Computed values

## RbZnScN2 (#115)
DFT-PBE results
remark: without LO-TO splitting
highest zone-center phonon: 471 cm⁻¹

## Ru2CoNi2Si10 (#160), P = 8 GPa
MACE-MPA-0 (machine-learned potential) results
volume: 13 Å³ per atom

## CuCo2As2O8 (#1)
PBE+U results
largest spin moment on one atom: 2.750 μB

## ordered In0.5Ga0.5Se, two-dimensional crystal, fixed InGaS2 cell
WC results
remark: doubtful
electron affinity: 4.0 eV

## ordered CoGe0.25Si0.75 (#146)
PET-OMAD-S (machine-learned potential) results
lowest optical phonon at the zone centre (negative if imaginary): 171.5 cm⁻¹

## 4H-SiC, relaxed from P63mc polymorph 1
PET-OMat-S (machine-learned potential) results
volume: 10 Å³ per atom
experiment: SiC (24-layer polytype, R3m): volume 10.37 Å³/atom (diffraction)

## HfTa2C3 (#164)
DFT-PBE results
volume: 11 Å³ per atom

## Rh4SbAs (R-3m)
DFT-PBEsol results
formation energy: -0.3 eV per atom

## ZrTaSnSe6 (P3m1), +0.5% uniaxial strain along [11-20]
r2SCAN+D3(BJ) results
mean transverse strain: -0.101 %

## Si7C6Ge (R3m)
GFN1-xTB (tight binding) results
remark: without LO-TO splitting
highest zone-center phonon: 782 cm⁻¹

## MnFeCo3Ni3 (R-3m), +0.8% biaxial strain in the (0001) plane
DFT-PBE results
calculated band gap: 0.0 eV

## Ga3AlAs3Sb (Amm2)
DFT-PBEsol results
formation energy: -0.3 eV per atom

## Rb2Ni2Ta4O13 (#12)
PBE+U results
magnetic moment: 0.2 μB per atom

## La2GeSiO7 (#8), fixed In2GeSiO7 cell
optB88-vdW results
electron effective mass: 0.70 electron masses

## ordered Ga0.75Al0.25P0.5As0.5 (#6), under biaxial strain of -0.8% in the (001) plane
DFT-PBE results
lattice constant a: 5.568 Å
lattice constant b: 3.944 Å
lattice constant c: 7.995 Å
density: 4.236 g/cm³
mean distance to the nearest neighbour: 2.398 Å
shortest distance from P to its first shell of neighbours: 2.377 Å

## CdPbSi2O7 (C2)
RPBE results
calculated band gap: 1.3 eV